Within HSE06 hybrid DFT, the (10-11) surface of RhPt4 (space group R-3m) (4.8 Å film) is found to have a computed band gap Eg of 0.00 eV.

Within DFT (PBEsol), a (100) thin film of MnSrSi (around 10 Å in thickness, indices relative to the ordered structure's axes, outermost Sr exchanged for Ca) is found to have a computed band gap Eg of 0.00 eV.

The (110) facet of orthorhombic Cu₂MgSiS₂Se₂ (space group Fmm2) (8.3 Å thick layer) was studied in r2SCAN meta-GGA, where its computed band gap Eg equals 1.12 eV.

orthorhombic SnV₅ (space group Cmmm) was studied in HSE06 hybrid DFT, where its computed band gap Eg equals 0.00 eV.

The (101̄0) facet of trigonal NiCo₅Fe₆ (space group P3̄m1) (6.9 Å thick layer) was studied in HSE06 hybrid DFT, where its computed band gap Eg equals 0.00 eV.

The (101̄0) facet of hexagonal NbTiGe (space group P6̄2m) (11.9 Å thick layer) was studied in HSE06 hybrid DFT, where its computed band gap Eg equals 0.00 eV.

The (101) facet of tetragonal PbCa (space group P4/mmm) (11.2 Å thick layer) was studied in r2SCAN meta-GGA, where its computed band gap Eg equals 0.00 eV.

The (010) facet of orthorhombic Ag₃SiTe₄ (space group Pmn2₁) (7.6 Å thick layer) was studied in HSE06 hybrid DFT, where its computed band gap Eg equals 0.00 eV.

monoclinic neodymium dioxide (NdO₂) (space group C2/m) was studied in HSE06 hybrid DFT (remark: doubtful), where its computed band gap Eg equals 4.70 eV.

trigonal strontium metatantalate (SrTa₂O₆) (space group P3̄1m) was studied in r2SCAN meta-GGA, where its computed band gap Eg equals 4.89 eV. In experiments on SrTa2O6 (Pnma), the band gap is 4.4 eV (powder, diffuse-reflection absorption spectroscopy).

The (112̄0) facet of rhombohedral Al₃InP₂Sb₂ (space group R3m) (6.3 Å thick layer) was studied in HSE06 hybrid DFT, where its computed band gap Eg equals 0.81 eV.

The (0001) facet of hexagonal Pd₃Np (space group P6₃/mmc) (16.5 Å thick layer) was studied in DFT (PBEsol), where its computed band gap Eg equals 0.00 eV.

Within B3LYP, Y3LuS4Te2 (space group C2) is found to have a computed band gap Eg of 2.98 eV.

A (110) film of AuBi (about 10 Å thick) was studied in HISS+SOC, where its computed band gap Eg equals 0.00 eV.

Hf2CoSn (space group P21/m) was studied in HSEsol, where its computed band gap Eg equals 0.00 eV.

tetragonal Ni₂PdCo (space group I4̄m2) was studied in HISS, where its computed band gap Eg equals 0.00 eV.